Calculated properties

| compound | symmetry | case | functional | remark | E_f [eV per atom] | measured |
|---|---|---|---|---|---|---|
| FeCo₂NiB₂ (iron cobalt nickel boride) | Cm | - | PET-OMat-S (machine-learned potential) | - | -0.26 | - |
| Pb8S3Se5 | C2/m | - | DFT (PBE) | - | -0.55 | - |
| Zn₂PCl | P3m1 | - | PBEsol+D3(BJ) | - | -0.38 | - |
| molybdenum(IV) selenide | - | sheet | AM05 | - | -0.67 | - |
| Fe4Co3Ni | Cmmm | - | DFT (PBEsol) | - | 0.01 | - |
| C₂SiN₄ | Pm | - | DFT (PBEsol) | - | 0.13 | - |
| Ge4S2SeTe | Pm | - | SevenNet-l3i5 (machine-learned potential) | doubtful: it includes the strain energy of another functional's geometry | -0.18 | - |
| MgZn2 | C2/c | - | DFT-LDA | doubtful: it includes the strain energy of another functional's geometry | 0.01 | MgZn2 (P63/mmc): formation enthalpy = -32.7 kJ/mol (298 K, tin solution calorimetry) |
| intermetallic ZrCrCo₂ | P6₃mc | - | DFT (PBE) | - | -0.12 | - |
| ordered Hf₀.₂₅Ti₀.₇₅O₂ | Imm2 | - | DFT (PBE) | - | -3.15 | - |
| ordered Mo₀.₇₅W₀.₂₅Se₂ | Pmm2 | - | DFT-LDA | - | -0.69 | - |
| Nb₃WSe₇Te | P3m1 | - | vdW-DF2 | doubtful: it includes the strain energy of another functional's geometry | -0.48 | - |
| ordered Hf₀.₅Zr₀.₅TaO₄ | P4̄m2 | - | MACE-MPA-0 (machine-learned potential) | - | -3.07 | - |
| zinc-blende BP | F-43m | - | rSCAN | doubtful: it includes the strain energy of another functional's geometry | -0.49 | formation enthalpy = -115.5 kJ/mol (298 K, fluorine combustion calorimetry) |
| intermetallic BaY₂Zr | P6̄m2 | - | DFT (PBEsol) | - | 0.22 | - |
| YNa₂Te₂F | Cmmm | - | WC | - | -1.71 | - |
| Cd₂Cs₂Br₃F₃ | R3̄m | - | SevenNet-0 (machine-learned potential) | - | -1.82 | - |
| Mg₂TiFe₃O₈ (magnesium titanium iron oxide) | C2/c | - | PBE+U | - | -2.46 | - |
| Ta₂NbN₃ (tantalum niobium nitride) | P3 | - | SevenNet-l3i5 (machine-learned potential) | - | -1.16 | - |
| Al2B4N5P | Cm | - | PET-MAD-S 1.6 (machine-learned potential) | doubtful: it includes the strain energy of another functional's geometry | -0.74 | - |
| Ir₂PtNiSi₄ (iridium platinum nickel silicide) | Pm | - | DFT (PBE) | - | -0.66 | - |
| Tl₆TeO₆ | R3̄ | - | DFT (PBEsol) | doubtful: it includes the strain energy of another functional's geometry | -0.76 | - |
| Li₂AgVO₄ (lithium silver vanadium oxide) | P6̄m2 | - | DFT (PBEsol) | - | -1.57 | - |
| GdRe4Si6 | I-42m | - | PBE+U | - | -0.11 | - |
| ReSnS₂Se₂ | P3m1 | - | DFT (PBE) | doubtful: it includes the strain energy of another functional's geometry | -0.03 | - |
| AlLaSi₂O₇ | C2 | - | vdW-DF-cx | doubtful: it includes the strain energy of another functional's geometry | -3.08 | - |
| diniobium pentoxide | Pmmn | - | DFT (PBE) | - | -2.64 | Nb2O5 (phase not stated): formation enthalpy = -455.2 kcal/mol (298 K, combustion calorimetry) |
| Fe3Co4Ni | Amm2 | - | rSCAN | doubtful: it includes the strain energy of another functional's geometry | 0.04 | - |
| GeInSbSe4 | I-4m2 | - | DFT (PBEsol) | - | -0.24 | - |
| Ga2InB3N6 | P3m1 | - | WC | doubtful: it includes the strain energy of another functional's geometry | -0.25 | - |
| Ge₂Ti₂Te₅ | P3̄m1 | - | DFT-LDA | doubtful: it includes the strain energy of another functional's geometry | -0.34 | - |
| TiNbN₂ (titanium niobium nitride) | C2/m | - | DFT (PBEsol) | - | -1.60 | - |